Computed values

At the PBE level, MoAg (space group Cmmm) (+1% (100) biaxial strain) (remark: without LO-TO splitting) shows an ω_max(Γ) of 194 cm^-1.
At the SevenNet-l3i5 (machine-learned potential) level, Zn2AsF (space group R3m) (remark: without LO-TO splitting) shows an ω_max(Γ) of 305 cm^-1.
According to PET-OMAD-S+D3(BJ) (machine-learned potential), B2NP (space group Cmm2) (pressure: 4.5 GPa) (remark: without LO-TO splitting) has an ω_max(Γ) of 1277 cm^-1.
Experimentally, unstrained Li2S (Fm-3m) has a highest zone-centre phonon of 373 cm⁻¹ (powder, Raman spectroscopy). At the PBEsol level, cubic Li2S (-1% (001) biaxial strain) (remark: without LO-TO splitting) shows an ω_max(Γ) of 397 cm^-1.
At the EAM (force field) level, W2Co3Ag (space group R-3m) (remark: without LO-TO splitting) shows an ω_max(Γ) of 403 cm^-1.
Experiment gives unstrained SiC (3-layer polytype, F-43m) a highest zone-centre phonon of 795 cm⁻¹ (Raman). At the SevenNet-l3i5 (machine-learned potential) level, SiC (space group R-3m) ([11-20] axis strained uniaxially by -0.8%) (remark: without LO-TO splitting) shows an ω_max(Γ) of 859 cm^-1.
According to PBEsol, ordered Hf0.25Zr0.25Ti0.5O2 (space group Cmm2) ([100] axis strained uniaxially by -0.5%) (remark: without LO-TO splitting) has an ω_max(Γ) of 794 cm^-1.
In the lab, unstrained NbP (I41md) shows a highest zone-centre phonon of 391 cm⁻¹ (single crystal, Raman at room temperature). According to PBEsol, NbP (space group I4_1md) ([001] axis strained uniaxially by +3%) (remark: without LO-TO splitting) has an ω_max(Γ) of 380 cm^-1.